{"formula": "Zr2VAl3", "sg": "R-3m", "case": "neutral V-on-Al antisite, 24-atom cell", "xc": "r²SCAN+D3(BJ)-ATM+SOC", "DOS near EF (about ±0.4 eV) [states/eV per atom]": 0.858}
{"formula": "TiTa₂W₂Mo₄", "sg": "C2/m", "case": "(100) facet, 6.4 Å film", "xc": "vdW-DF", "work function [eV]": 3.89}
{"formula": "Sr₂AlGeAs", "sg": "P2₁/m", "case": "(010) facet, 12.8 Å film", "xc": "DFT-HSE06", "surface energy [J/m²]": 0.80}
{"formula": "Pd₂In₃", "sg": "P3̄m1", "case": "cobalt incorporated on the palladium sublattice, 1 in 12", "xc": "SG4", "DOS near EF (about ±0.4 eV) [states/eV per atom]": 0.327}
{"formula": "TaTiNb₅V₅", "sg": "P2/m", "xc": "DFT-r2SCAN", "heat of formation [eV atom⁻¹]": 0.08}
{"formula": "Co₂Cu₃NiAl₆", "sg": "Pm", "xc": "SG4", "cell volume per atom [Å³/atom]": 12.1}
{"formula": "CoPd5", "sg": "Cmmm", "case": "(100) surface, 7.6 Å film", "xc": "PET-OMat-S (machine-learned potential)", "surface energy [J/m²]": 1.59}
{"formula": "A15 Mo3Sn", "sg": "Pm-3n", "case": "Ir substituting for Sn, 1 in 8", "xc": "DFT-r2SCAN", "DOS near EF (about ±0.4 eV) [states/eV per atom]": 0.595}
{"formula": "MgSnO2", "sg": "Ama2", "xc": "HISS", "computed smallest direct gap [eV]": 3.562}
{"formula": "TiSn₃S₈", "sg": "P2/m", "case": "sheet, 1 layer", "xc": "DFT (LDA)", "conduction-band effective mass [m_0]": 0.41}
{"formula": "BaO₃", "sg": "Aea2", "case": "(010) facet, 7.1 Å film", "xc": "r²SCAN+D3(BJ)", "E_vac − E_CBM [eV]": 1.38}
{"formula": "Mg2Rh2Si", "sg": "P4/mbm", "xc": "vdW-DF-cx", "DOS near EF (about ±0.4 eV) [states/eV per atom]": 0.406}
{"formula": "IrO2", "sg": "P42/mnm", "xc": "TM", "DOS near EF (about ±0.4 eV) [states/eV per atom]": 0.477}
{"formula": "In7NP6", "sg": "Cm", "case": "Sb substituting for P (site 3 of 3), 1 in 12", "xc": "DFT-PBEsol", "energy of substitution [eV]": 0.64}
{"formula": "Ca₃Ag₄Al₇", "sg": "P1̄", "case": "neutral silver-on-aluminum antisite (6-fold site), 28-atom cell, from the pure elements", "xc": "DFT-PBEsol", "defect formation enthalpy ΔHf [eV]": 0.05}
{"formula": "ZrTaSnSe₆", "sg": "Cm", "xc": "TM", "computed electronic band gap [eV]": 0.00}
{"formula": "Ti₂TaAg₃Al₆", "sg": "I4mm", "case": "neutral tantalum-on-silver antisite (next to 6 Ag, 2 Al and 4 Ti), 48-atom cell, from the pure elements", "xc": "DFT-r2SCAN", "defect formation enthalpy ΔHf [eV]": 0.86}
{"formula": "CsBC2F8", "sg": "P21/m", "xc": "DFT-HSE06", "shortest interatomic contact [Å]": 1.361}
{"formula": "La₂YIrO₇", "sg": "Ama2", "xc": "DFT-r2SCAN", "average distance between Y and its 4 nearest neighbours [Å]": 2.280}
{"formula": "CuAu-ordered copper indium sulfide", "case": "iridium incorporated on the indium sublattice, 1 in 8", "experiment": "undoped CuInS2 (I-42d): band gap = 1.5 eV (optical absorption and thermoreflectance)", "xc": "B3LYP", "computed widest band gap in the vicinity of the Fermi level [eV]": 0.317, "computed E_gap (HOMO-LUMO) [eV]": 0.000, "net spin magnetization integrated over the cell [μB]": 2, "largest on-site spin moment [μB]": 1.067}
{"formula": "Mg2SnGeO6", "sg": "C2/m", "xc": "DFT-HSE06", "remark": "doubtful: the cell and its end members may not have kept one structure", "enthalpy of mixing ΔH_mix from the Cmcm end members MgGeO₃ and MgSnO₃ [meV per atom]": 11.99}
{"formula": "V₃CrPt₁₂", "sg": "Im3̄m", "xc": "DFT (LDA)", "net magnetization [Bohr magnetons per atom]": 0.40}
{"formula": "KAuBr₃", "sg": "C2/m", "xc": "DFT-HSE06", "remark": "doubtful", "harmonic average of the effective mass of holes over crystal directions [m_0]": 0.574}
{"formula": "Mg₃TiNi₄", "sg": "P4/mmm", "case": "copper incorporated on the nickel sublattice (9-fold site), 1 in 16", "xc": "DFT-PBEsol", "energy of substitution [eV]": 0.52}